Computed values

Within vdW-DF3-opt2, B$_{6}$P [R$\bar{3}$m, #166] is found to have an energy of formation of -0.30 eV/atom. Experiment gives it a formation enthalpy of -129.7 kJ/mol (298 K, from white phosphorus; uncertainty up to 25 kcal/mol; assumed Debye temperature used, vapour equilibrium).

MgFe$_{2}$O$_{4}$ [Imma, #74] was studied in vdW-DF2, where its energy of formation equals -2.05 eV/atom. In the lab, MgFe2O4 (Fd-3m) shows a formation enthalpy of -1427.7 kJ/mol (298 K).

Within BLYP, pyrite-type NiSe$_{2}$ is found to have a lattice constant a of 6.141 Å. Measurements on it find a = 5.96 Å (powder).

CsCl-type CsAu [Pm-3m] was studied in DFT (r2SCAN), where its energy of formation equals -0.36 eV/atom.

ZrTe$_{3}$O$_{8}$ [Ia$\bar{3}$, #206] was studied in DFT (r2SCAN), where its lattice constant a equals 11.391 Å. In the lab, it shows a = 11.308 Å (293 K, diffraction).

Within DFT (r2SCAN), GaN is found to have a calculated band gap of 2.31 eV. In the lab, it shows a band gap of 3.3 eV (298 K).

Within r2SCAN+rVV10, K$_{2}$Cd(CN)$_{4}$ [Fd$\bar{3}$m, #227] is found to have an isotropic shear modulus of 2.33 GPa, an isotropic Young's modulus of 6.71 GPa, an isotropic Poisson's ratio of 0.439, an elastic constant C11 of 22.8 GPa, an elastic constant C12 of 16.2 GPa and an elastic constant C13 of 16.2 GPa.

KNb3O8 [Cmcm] was studied in BLYP, where its lattice constant a equals 3.838 Å, its lattice constant b equals 21.931 Å and its lattice constant c equals 9.191 Å. As measured, it has a = 3.799, b = 21.16, c = 8.903 Å (diffraction, on the paper's own axes).

YNi$_{2}$B$_{2}$C [I4/mmm, #139] was studied in vdW-DF2, where its longitudinal speed of sound equals 6.46 km/s, its transverse speed of sound equals 3.32 km/s and its Debye temperature equals 487 K. As measured, it has a Debye temperature of 525 K (body-centred tetragonal borocarbide, single crystal, from elastic constants, resonant ultrasound spectroscopy).

Tl$_{2}$Ba$_{2}$CaCu$_{2}$O$_{8}$ [I4/mmm, #139] was studied in r2SCAN0, where its energy of formation equals -1.71 eV/atom.

CsLu7S11 [Cmce] was studied in r2SCAN0, where its calculated band gap equals 3.84 eV.

HfAu2 [I4/mmm] was studied in DFT (r2SCAN), where its cohesive energy equals 5.01 eV per atom.